P2S3 (Pnma)
functional: r2SCAN+D3(BJ)
volume: 20.4 Å³ per atom

alpha-PbO2-type GeO2 (Pbcn)
functional: DFT-HSE06
calculated band gap: 3.98 eV
experiment: GeO2 (amorphous): optical gap 5.6 eV (absorption edge, fused glass)

HfSc3Ta4Ga4 (I4mm)
functional: DFT-r2SCAN
density of states within about 0.4 eV of the Fermi level: 0.641 states/eV per atom
highest zone-centre vibration of the computed cell: 231.0 cm⁻¹

Y2SiMoO8 (I-4)
functional: DFT-HSE06
calculated smallest direct gap: 3.876 eV

CdHgZn2S4 (Cm), at 2 GPa
functional: DFT-r2SCAN
lowest optical phonon at the zone centre (negative if imaginary): 22.50 cm⁻¹

r-BN (R3m), -1.5% biaxial strain in the (0001) plane
functional: rev-vdW-DF2
volume: 8.6 Å³ per atom
experiment: unstrained BN (F-43m): volume 5.91 Å³/atom (diffraction)

LaPO4 (I41/a)
functional: r2SCAN+D3(BJ)-ATM
lowest optical phonon at the zone centre (negative if imaginary): 98.09 cm⁻¹
mean electronic relative permittivity: 3.504
long-wavelength refractive index (mean over directions): 1.872
birefringence (extraordinary less ordinary index): -0.001
experiment: LaPO4 (monazite, P21/c): refractive index 1.787 (at 589 nm, middle principal value)

NaMgSb (P4/nmm)
functional: DFT-r2SCAN
lattice constant a: 4.644 Å
lattice constant c: 7.622 Å
density: 3.415 g/cm³
mean distance to the nearest neighbour: 2.987 Å
experiment: a = 4.653 Å

CdLa2SiO6 (R-3), using the MgLa2SiO6 cell parameters
functional: DFT-r2SCAN
lowest optical phonon at the zone centre (negative if imaginary): -39.22 cm⁻¹
mean electronic relative permittivity: 4.517
long-wavelength refractive index (mean over directions): 2.125
birefringence (extraordinary less ordinary index): -0.058

Ba2CuNiO4 (C2/m), -3% isotropic strain within the (001) plane
functional: r2SCAN+rVV10
volume: 15.0 Å³ per atom

Mn2CoZn (P4mm)
functional: DFT-PBEsol
remark: doubtful
density of states within about 0.2 eV of the Fermi level: 0.935 states/eV per atom
mean Fermi velocity: 1.466 10⁵ m/s
spin polarisation near the Fermi level: 62.94 %
shear modulus (Hill average): 63.66 GPa
Young's modulus (Hill average): 162.5 GPa
elastic constant C11: 135.3 GPa

VMnAl2 (F-43m), -2% uniaxial strain parallel to [110]
functional: PET-OMat-S (machine-learned potential)
energy relative to the unstrained cell: 2.244 meV/atom
uniaxial stress, positive in tension: -2.707 GPa

Al7P2As3Bi2 (R3m)
functional: DFT-HSE06
formation energy: -0.40 eV per atom

Rb2NaAgTiTe4 (C222)
functional: DFT-r2SCAN
remark: doubtful
mean electronic relative permittivity: 4.938
long-wavelength refractive index (mean over directions): 2.222

TlCdRhCl6 (P312), +1% (10-10) biaxial strain, out-of-plane dimension fixed
functional: optB88-vdW
energy relative to the unstrained cell: 1.021 meV/atom
mean in-plane stress, positive in tension: 0.473 GPa

La2PbTiO6 (R-3)
functional: MACE-MPA-0 (machine-learned potential)
formation energy: -2.96 eV per atom

wurtzite BP, +1.5% isotropic strain within the (11-20) plane
functional: DD-r2SCANH
calculated smallest direct gap: 3.398 eV
experiment: BP (F-43m): smallest direct gap 4.25 eV (film, photo- and electroreflectance)

RuPt (P-6m2)
functional: DFT-r2SCAN
formation energy: 0.13 eV per atom

ZrS2 (R-3m), +0.5% isotropic strain within the (0001) plane
functional: r2SCAN+D3(BJ)
strain normal to the (0001) plane: -0.262 %

RbCdIrCl6 (P312)
functional: HISS
remark: doubtful
hole mass (harmonic mean over directions): 2.782 m_e

KPS2 (P-3m1)
functional: DFT-PBEsol
elastic constant C13: 28.41 GPa
elastic constant C33: 102.7 GPa
elastic constant C44: 29.85 GPa
median energy of the optical transitions: 3.137 eV
Poisson's ratio (Hill average): 0.236
longitudinal speed of sound in a polycrystal: 6.020 km/s

ordered PdAl0.75In1.25 (P-43m)
functional: PET-OMAD-S (machine-learned potential)
formation energy: -0.43 eV per atom

BaMoO4 (P21/m)
functional: DFT-r2SCAN
remark: doubtful
mean electron effective mass: 3.47 electron masses

LaNi4Zn (Cmmm)
functional: DFT-r2SCAN
formation energy: -0.30 eV per atom

NiAsS (Pmn21)
functional: TM
volume: 15.3 Å³ per atom
experiment: NiAsS (P213): volume 15.28 Å³/atom (diffraction)

Ti2RhPdGa2 (P-6m2)
functional: DFT-PBEsol
resistivity at 300 K: 24.5 μΩ cm

BaRhNiGa2 (I-4m2)
functional: DFT-HSE06
calculated band gap: 0.00 eV

Cs2NaLuI6 (Fm-3m)
functional: DFT-PBEsol
Poisson's ratio (Hill average): 0.284
longitudinal speed of sound in a polycrystal: 2.266 km/s
transverse speed of sound in a polycrystal: 1.244 km/s
elastic Debye temperature: 117.6 K

AsSb3Se2Te4 (R3m)
functional: HSE06+D3(BJ)
remark: doubtful: it includes the strain energy of another functional's geometry
formation energy: -0.13 eV per atom

Hg2Zn4TeSSe4 (C2), +2.4% shear strain between [100] and [010]
functional: DFT-HSE06
calculated band gap: 1.26 eV

Mg3SnS4 (P4/mmm)
functional: DFT-PBEsol
formation energy: -1.15 eV per atom

MgHgZn2S4 (I-42m)
functional: AM05
calculated smallest direct gap: 1.609 eV